Ta4CN (P31m) was studied in DFT (PBE) (remark: doubtful: it includes the strain energy of another functional's geometry), where its formation energy from the elements equals -0.84 eV/atom. Within DFT (PBEsol), GeSiZr (No. 15) (on the lattice of TiGeSi) is found to have an electronic density of states near the Fermi level (within about 0.2 eV) of 0.299 states/eV per atom. In the lab, S (octahedral (orthorhombic), Fddd) shows a density of 2.07 g/cm³ (273 K). Within DFT (PBE), S (P3121) is found to have a crystallographic density D_x of 1.565 g/cc, an average nearest-neighbor distance of 2.071 Å, a c-axis lattice parameter of 4.407 Å and an avg. NN distance at the S site (2 neighbors) of 2.071 Å. Co7Mn (No. 123) (+2.4% biaxial strain in the (001) plane, other dimensions held) was studied in DFT (PBEsol) (remark: doubtful), where its maximum local spin moment equals 2.240 μ_B and its strain-induced change in total energy equals 15.55 meV atom⁻¹. Within HSEsol, Pb2MgS2Se (P3m1) is found to have a calculated band gap of 0.81 eV. B2PN (P-4m2) was studied in MACE-MPA-0 (machine-learned potential) (remark: doubtful: it relaxed to a cell whose proportions differ from the given one's by over 8%; without LO-TO splitting), where its highest-frequency Γ mode without LO–TO splitting equals 607 cm^-1. delafossite CuInO2 (R-3m) (+2.25% biaxial strain in the (0001) plane) was studied in DFT (PBE), where its softest optical mode frequency at q = 0 (negative if unstable) equals 121.1 cm^-1. Within DFT (PBE), Hf2N2S (P-3m1) (remark: without LO-TO splitting) is found to have a highest-frequency Γ mode without LO–TO splitting of 605 cm^-1. Within r2SCAN+rVV10, Be12V (No. 139) is found to have a net magnetization of 0.05 Bohr magnetons per atom. Experiment gives O2Si (P41212) a volume of 14.36 Å³/atom (301 K, diffraction). alpha-cristobalite O2Si was studied in PBE+D3(BJ), where its V/N equals 13.9 Å3/atom. Si2TiZr (No. 11) was studied in MACE-MPA-0 (machine-learned potential), where its formation energy from the elements equals -0.82 eV/atom. Ge5SSeTe3 (No. 8) (+1% uniaxial strain along [010]) was studied in DFT (LDA), where its m_e* equals 0.16 m0.